| Formula | Symmetry | System | expt. | Method | Mean atomic volume [Å³/atom] |
|---|---|---|---|---|---|
| YAlS3 | Imma | - | - | SevenNet-0 (machine-learned potential) | 20.3 |
| tetragonal Mn-Fe compound MnFe | #129 | ε_biax = +0.75% in the (001) plane | - | MEAM (force field) | 12.1 |
| In4Se3S | P3m1 | - | - | PET-OMAD-S+D3(BJ) (machine-learned potential) | 26.6 |
| monoclinic SnGe₃Si₁₂ | #8 | ε_biax = +1.6% in the (100) plane | - | GGA-PBEsol | 21.7 |
| zinc-blende ZnS | F-43m | -2.4% biaxial strain in the (001) plane | unstrained ZnS (F-43m): volume 19.84 Å³/atom (diffraction) | PET-OMat-S (machine-learned potential) | 19.8 |
| cubic cesium sodium cobalt fluoride (Cs₂NaCoF₆) | #225 | uniaxial strain ε = -0.5% along [111] | - | PET-OMat-S (machine-learned potential) | 16.8 |
| nevskite (bismuth monoselenide) | #164 | ε_biax = +1% in the (0001) plane | unstrained BiSe (Fm-3m): volume 26.87 Å³/atom (diffraction) | GFN1-xTB (tight binding) | 26.8 |
| rhombohedral titanium bismuth iron oxide (TiBiFe₂O₆) | #146 | - | - | CHGNet 0.3.0 (machine-learned potential) | 12.1 |
| tetragonal europium palladium arsenide (EuPd₂As₂) | #123 | - | - | PET-OMat-S (machine-learned potential) | 19.8 |
| hexagonal tantalum germanide (TaGe) | #194 | - | - | r²SCAN | 21.9 |
| B2PN | P-4m2 | -0.8% biaxial strain in the (001) plane | - | GGA-PBEsol | 8.5 |
| W4GaS8 | F-43m | +0.75% biaxial strain in the (001) plane | - | GFN1-xTB (tight binding) | 18.0 |